First-principles data

formula	symmetry	case	method	remark	result	experiment
TaPtS2Se2	P-3m1	-	MS2	-	density of states within about 0.2 eV of the Fermi energy 0.319 states/eV per atom	-
HfPdAl	#216	-	DFT-PBEsol	-	density of states within about 0.2 eV of the Fermi energy 1.783 states/eV per atom; Fermi velocity averaged over the Fermi surface 1.521 10⁵ m/s	-
α-hafnium	-	-1.5% (10$\bar{1}$0) biaxial strain	DFT-PBEsol	-	density of states within about 0.2 eV of the Fermi energy 0.791 states/eV per atom; Fermi velocity averaged over the Fermi surface 3.949 10⁵ m/s; ΔE vs. the undeformed cell 7.479 meV per atom; average of the two in-plane principal stresses (tension taken as positive) -3.472 GPa	-
PdNi2	Immm	+1.5% uniaxial strain along [001], other dimensions held	DFT-PBE	-	density of states within about 0.2 eV of the Fermi energy 1.721 states/eV per atom; Fermi velocity averaged over the Fermi surface 2.292 10⁵ m/s; spin polarisation of the electronic states near the Fermi level -82.55 %; highest spin moment of any atom 0.814 μB; ΔE vs. the undeformed cell 1.847 meV per atom	-
TiTaCAl	#160	cell parameters taken from TiTaCSi	SCAN	-	density of states within about 0.2 eV of the Fermi energy 0.339 states/eV per atom; Fermi velocity averaged over the Fermi surface 4.005 10⁵ m/s	-
HfTaC$_2$	#123	-	DFT-r2SCAN	-	density of states within about 0.2 eV of the Fermi energy 0.251 states/eV per atom; Fermi velocity averaged over the Fermi surface 8.509 10⁵ m/s; modulus of rigidity (Hill average) 222.8 GPa; E$_{VRH}$ 534.5 GPa; elastic constant C$_{11}$ 579.6 GPa; elastic constant C$_{12}$ 178.9 GPa	HfTaC2 (alloy, Fm-3m): Young's modulus = 549 GPa (95.7% dense)
LiAlPtSn	#216	-	DFT (LDA)	-	density of states within about 0.2 eV of the Fermi energy 0.240 states/eV per atom; Fermi velocity averaged over the Fermi surface 6.818 10⁵ m/s; modulus of rigidity (Hill average) 20.57 GPa; E$_{VRH}$ 58.20 GPa; elastic constant C$_{11}$ 127.2 GPa; elastic constant C$_{12}$ 107.1 GPa	-
PdPt$_3$Si$_4$	#38	-	DFT-r2SCAN	-	density of states within about 0.2 eV of the Fermi energy 0.128 states/eV per atom	-
Ge$_4$SiC$_3$	#156	-	DFT-PBEsol	doubtful	density of states within about 0.2 eV of the Fermi energy 0.244 states/eV per atom	-
Ir$_2$PtNiSi$_4$	#6	-	DFT-PBE	-	density of states within about 0.2 eV of the Fermi energy 0.244 states/eV per atom	-
yttrium dicarbide (YC$_2$)	#191	cell parameters taken from YB$_2$	LDA+SOC	-	density of states within about 0.2 eV of the Fermi energy 0.458 states/eV per atom; Fermi velocity averaged over the Fermi surface 6.449 10⁵ m/s	-
Ba2FeNbO6	P4/mmm	-	DFT-PBEsol	not the ground state	density of states within about 0.2 eV of the Fermi energy 0.244 states/eV per atom; spin polarisation of the electronic states near the Fermi level -42.33 %; highest spin moment of any atom 3.292 μB	-
WPtSe$_2$Te$_2$	#10	-	r2SCAN+rVV10	-	density of states within about 0.2 eV of the Fermi energy 0.558 states/eV per atom	-
Hf$_2$VSe$_6$	-	2D slab	DFT-PBEsol	-	density of states within about 0.2 eV of the Fermi energy 0.503 states/eV per atom; spin polarisation of the electronic states near the Fermi level 80.66 %; highest spin moment of any atom 1.089 μB	-
SrFe$_2$ZrO$_6$	#123	-	DFT-PBEsol	-	density of states within about 0.2 eV of the Fermi energy 0.520 states/eV per atom; spin polarisation of the electronic states near the Fermi level -55.57 %; highest spin moment of any atom 1.916 μB	-
lithium monoboride (LiB)	#194	-	DFT-PBEsol	-	density of states within about 0.2 eV of the Fermi energy 0.152 states/eV per atom; Fermi velocity averaged over the Fermi surface 5.942 10⁵ m/s	-
GaAlNSb	#26	-	DFT-r2SCAN	doubtful	density of states within about 0.2 eV of the Fermi energy 0.350 states/eV per atom	-
Co$_2$Pd$_2$SiGe	#187	-	DFT (LDA)	not the ground state	density of states within about 0.2 eV of the Fermi energy 0.750 states/eV per atom; spin polarisation of the electronic states near the Fermi level -16.22 %; highest spin moment of any atom 0.260 μB	-
CoNiSi$_2$	#31	(100) biaxial strain, ε$_∥$ = +2%, ε$_⊥$ = 0	DFT-PBE	-	density of states within about 0.2 eV of the Fermi energy 0.390 states/eV per atom; average of the two in-plane principal stresses (tension taken as positive) 7.416 GPa	-
Nb2SSe3	-	sheet	DFT (LDA)	-	density of states within about 0.2 eV of the Fermi energy 0.814 states/eV per atom	-
CeFeRuP2	I-4m2	-	DFT-PBE	doubtful	density of states within about 0.2 eV of the Fermi energy 0.998 states/eV per atom	-
In$_2$BAs$_3$	#156	+1% strain applied along the [0001] axis	DFT-PBEsol	-	density of states within about 0.2 eV of the Fermi energy 0.070 states/eV per atom; ΔE vs. the undeformed cell 0.879 meV per atom; uniaxial tensile stress (negative in compression) 1.327 GPa	-
Au	Fm-3m	-	WC	-	density of states within about 0.2 eV of the Fermi energy 0.295 states/eV per atom; Fermi velocity averaged over the Fermi surface 13.09 10⁵ m/s	-
PtPdNi2Si4	Pm	-	revPBE	-	density of states within about 0.2 eV of the Fermi energy 0.275 states/eV per atom	-